With rev-vdW-DF2, we obtain for a (10$\bar{1}$0) slab of CaPtGe (P$\bar{6}$2m) (12.1-Å-thick slab) a computed band gap of 0.0 eV.
With r2SCAN, we obtain for VWGe$_{4}$ (C2/m) a shortest distance between two atoms of 2.642 Å.
With PBEsol, we obtain for the (10-10) surface of Hf3Pt2NiAl3 (P-62m) (12.2 Å film) a surface energy of 2.3 J/m2.
With HSE06, we obtain for S substituting for F in SrPdF6 (R-3) (1 in 24) (remark: doubtful: it includes the strain energy of another functional's geometry) a substitution energy of 3.7 eV.
Calculations on a (010) slab of Hf$_{2}$MoPtSi$_{2}$ (Pmc2$_{1}$) (15.4-Å-thick slab) with r2SCAN yield a work function of 4.3 eV.
Calculations on a (0001) film of Mn2Ga2Si (about 10 Å thick (on the ordered crystal's own axes), with In for the outermost Ga) with SOGGA yield a magnetic moment of 0.8 μB/atom.
With r2SCAN, we obtain for Pb3SeSTe (C2/c) a volume of 30 Å³/atom.
When SrMn2Ge2 (I4/mmm) is measured, the Debye temperature is 346 K (polycrystal, calorimetric, linear Cp/T vs T^2 fit below 4 K). With SevenNet-l3i5 (machine-learned potential), we obtain for SrMn$_{2}$Ge$_{2}$ (Fmmm) (remark: doubtful: it relaxed to a cell whose proportions differ from the given one's by over 8%) an elastic constant C44 of 41.27 GPa, a Poisson's ratio (Hill average) of 0.241, a longitudinal speed of sound in a polycrystal of 3.984 km/s, a transverse speed of sound in a polycrystal of 2.325 km/s and an elastic Debye temperature of 286.5 K.
With SevenNet-l3i5 (machine-learned potential), we obtain for Ga$_{\mathrm{Zn}}$ in Y$_{4}$Ag$_{3}$Zn (P4/mmm) (1-in-4 replacement) a substitution energy of -0.6 eV.
Calculations on HfNiGe$_{2}$ (P4/nmm) with HSE06 yield a computed band gap of 0.0 eV.
With SCAN+rVV10, we obtain for V$_{\mathrm{Mg}}^{×}$ (site 3 of 3) in Mg$_{3}$GaAlN$_{4}$ (Cc) (36-atom supercell, referenced to the pure elements) (remark: doubtful: it includes the strain energy of another functional's geometry) a formation energy of 4.2 eV.
With r2SCAN+SOC, we obtain for a neutral Pt interstitial in Ba6PtAu2Zn (R3) (30-atom cell) a density of states within about 0.4 eV of the Fermi level of 0.723 states/eV per atom.